Within HISS, Fe1 V4 W3 (space group Im-3m, cubic) is found to have a theoretical band gap of 0.0 eV. Within vdW-DF, ordered Ta0.5Nb0.5Mn (space group P4/mmm, tetragonal) is found to have a theoretical band gap of 0.0 eV. Measurements on unstrained Cu2CdGeSe4 (I-42m) find a band gap of 1.29 eV (300 K). Within HSE06 hybrid DFT, stannite Cu2CdGeSe4 (space group I-42m) (+1.6% uniaxial strain along [100]) is found to have a theoretical band gap of 0.8 eV. Mo1 Se1 Te1 (space group P-3m1, trigonal) was studied in HISS, where its theoretical band gap equals 0.0 eV. Within PBE0, Ca2Ag2SeTeF2 (space group P4mm) (on the lattice of Sr2Ag2SeTeF2) is found to have a theoretical band gap of 2.1 eV. When Al1.5Ga0.5O3 (alloy, R-3c) is measured, the band gap is 7.88 eV (film, XPS energy-loss onset). Within HSE06 hybrid DFT, ordered Al1.5Ga0.5O3 (space group Cm, monoclinic) is found to have a theoretical band gap of 5.8 eV. When CuInS2 (chalcopyrite, I-42d) at ambient pressure is measured, the band gap is 1.6 eV (single crystal, optical absorption). roquesite (CuInS2) (under an applied pressure of 4.5 GPa) was studied in r2SCAN meta-GGA, where its theoretical band gap equals 0.6 eV. Within DFT (PBEsol), HfNi2B2 (space group Fmmm) is found to have a theoretical band gap of 0.0 eV. When Zn0.75Cd0.25S (alloy, P63mc) is measured, the band gap is 3.2 eV (film, optical absorption). Within HSE06 hybrid DFT, ordered Zn0.75Cd0.25S (space group Amm2, orthorhombic) is found to have a theoretical band gap of 2.9 eV. Within GW (G0W0 from HSE06), Mg1 Na1 O2 Rb1 (space group C2/c, monoclinic) (biaxial ε_∥ = +3%, (001) plane) is found to have a theoretical band gap of 5.2 eV. When unstrained Pt (Fm-3m) is measured, the band gap is 0 eV (a metal, no gap). Within HSE06 hybrid DFT, Pt (space group Fm-3m) (+3% uniaxial strain along [001], other dimensions held) is found to have a theoretical band gap of 0.0 eV. Within vdW-DF2, Hg3 S2 Te2 Zn1 (space group R3m, rhombohedral) is found to have a theoretical band gap of 0.0 eV. Ba2 Hf1 S4 (space group I4/mmm, tetragonal) (biaxial ε_∥ = -0.75%, (001) plane) was studied in r2SCAN meta-GGA, where its theoretical band gap equals 1.2 eV. Within optB86b-vdW, Ir1 Pt10 Rh1 (space group C2/m, monoclinic) is found to have a theoretical band gap of 0.0 eV. Al2 Sr1 Te4 (space group P4/nbm, tetragonal) was studied in HSE06 hybrid DFT, where its theoretical band gap equals 2.2 eV. Within GW (G0W0 from PBEsol), Ag1 Al1 Ga1 K1 S4 (space group I-4, tetragonal) is found to have a theoretical band gap of 2.5 eV. Within B3LYP, Mg3ZnO4 (space group Cmmm) (+2% biaxial strain in the (001) plane, other dimensions held) is found to have a theoretical band gap of 5.4 eV. Mo2 S5 Se1 Ta1 (space group P3m1, trigonal) was studied in LDA (VWN), where its theoretical band gap equals 0.0 eV. Within HSE06 hybrid DFT, B1 Mg3 N3 (space group P4/mmm, tetragonal) (under uniaxial strain of -1.2% in the [001] direction) is found to have a theoretical band gap of 1.1 eV. In the lab, unstrained AlP (F-43m) shows a band gap of 2.45 eV (300 K). Within DFT (PBEsol), zinc-blende AlP (shear strain of +4.5% between the [110] and [001] directions) is found to have a theoretical band gap of 1.2 eV. Within PBEsol+SOC, Ca1 O4 Ru1 (space group I41/a, tetragonal) (remark: doubtful: the gap is so narrow that the bands may be crossed or inverted) is found to have a theoretical band gap of 0.1 eV. Within r²SCAN+rVV10+SOC, Cd1 Ga1 In1 Sr1 Zn1 (space group C2, monoclinic) is found to have a theoretical band gap of 0.0 eV. Within PBEsol+SOC, Co6 Mo1 Nb1 (space group P4/mmm, tetragonal) is found to have a theoretical band gap of 0.0 eV. Within HSE06 hybrid DFT, Li2CuAs (space group P63/mmc) is found to have a theoretical band gap of 0.0 eV.